Computed values

* Co$_{2}$ZrHfLi$_{2}$Si$_{2}$ [P$\bar{4}$m2]: r2SCAN cell volume per atom 13.0 Å³ per atom
* barium zinc tungstate [Fm$\bar{3}$m]: r2SCAN cell volume per atom 13.4 Å³ per atom; vs observed: volume = 13.37 Å³/atom (diffraction)
* Ni$_{2}$SbTe$_{2}$ [P6$_{3}$/mmc]: r2SCAN+rVV10 cell volume per atom 20.8 Å³ per atom; vs observed: volume = 20.63 Å³/atom (diffraction)
* Ta$_{2}$BC [Cmcm]: r2SCAN cell volume per atom 11.3 Å³ per atom
* SrPoO$_{3}$ [R$\bar{3}$]: r2SCAN cell volume per atom 17.3 Å³ per atom
* Ta$_{3}$Bi$_{4}$IO$_{16}$ [P1]: r2SCAN+rVV10 cell volume per atom 13.9 Å³ per atom
* Ac$_{2}$MgHfO$_{6}$ (actinium magnesium hafnium oxide) [R$\bar{3}$]: PBE0 cell volume per atom 13.6 Å³ per atom
* AlCuSi$_{2}$P$_{4}$ [P$\bar{4}$2m]: r2SCAN cell volume per atom 18.4 Å³ per atom
* GaLiSi$_{2}$N$_{4}$ [I$\bar{4}$]: HSE06 cell volume per atom 9.8 Å³ per atom
* Ca$_{4}$SiTe$_{2}$ [I$\bar{4}$2d]: r2SCAN cell volume per atom 29.2 Å³ per atom
* Ba$_{2}$PtAu$_{2}$ intermetallic [C2/m]: r2SCAN cell volume per atom 28.6 Å³ per atom
* trigonal AgMgSiTe3 [P-31m]: r2SCAN+rVV10 cell volume per atom 27.3 Å³ per atom
* HfLu$_{2}$O$_{4}$Se [R$\bar{3}$m]: r2SCAN cell volume per atom 14.1 Å³ per atom
* Ta2Ir2GaSb [I-42d]: r2SCAN+rVV10 cell volume per atom 18.7 Å³ per atom
* Pd$_{2}$Au$_{10}$Sn$_{3}$ intermetallic [Cm]: r2SCAN cell volume per atom 18.1 Å³ per atom
* Te$_{20}$O$_{41}$ [P1]: r2SCAN cell volume per atom 15.9 Å³ per atom
* yttrium orthophosphate [P2$_{1}$/c]: r2SCAN cell volume per atom 11.3 Å³ per atom; vs observed: YPO4 (I41/amd): volume = 11.90 Å³/atom (diffraction)
* In$_{3}$AuAs$_{2}$Te$_{2}$ [P$\bar{4}$m2]: r2SCAN+rVV10 cell volume per atom 30.4 Å³ per atom
* Nb$_{9}$Sn$_{4}$C$_{6}$ (niobium tin carbide) [R$\bar{3}$m]: r2SCAN+rVV10 cell volume per atom 14.6 Å³ per atom
* NiAu2Pb3Bi3 [P-62m]: r2SCAN cell volume per atom 25.2 Å³ per atom
* TlNbO3 [P1]: r2SCAN cell volume per atom 15.3 Å³ per atom
* Cd$_{4}$O$_{9}$P$_{2}$ [P2$_{1}$/c]: r2SCAN cell volume per atom 13.3 Å³ per atom
* Sc$_{3}$Ti$_{3}$N$_{5}$ (scandium titanium nitride) [Cm]: r2SCAN cell volume per atom 11.3 Å³ per atom
* Mg$_{2}$Sc$_{3}$S$_{5}$ (magnesium scandium sulfide) [I4/mmm]: r2SCAN+rVV10 cell volume per atom 17.5 Å³ per atom
* VMoC (vanadium molybdenum carbide) [P2$_{1}$/c]: r2SCAN cell volume per atom 11.6 Å³ per atom
* Ta7Nb3C5P6 [P2/m]: r2SCAN cell volume per atom 13.8 Å³ per atom
* AlBeMgCuS$_{4}$ [Pc]: r2SCAN cell volume per atom 18.3 Å³ per atom
* Si$_{16}$S$_{31}$ [P1]: r2SCAN+rVV10 cell volume per atom 21.9 Å³ per atom
* CaMg7Si8As16 [P1]: r2SCAN cell volume per atom 23.9 Å³ per atom
* FeCu intermetallic [Cmme]: r2SCAN cell volume per atom 11.7 Å³ per atom
* CuNbSe$_{2}$ (copper niobium selenide) [P6$_{3}$mc]: r2SCAN+rVV10 cell volume per atom 18.6 Å³ per atom
* Ba2Ge2BN [Ama2]: r2SCAN+rVV10 cell volume per atom 24.7 Å³ per atom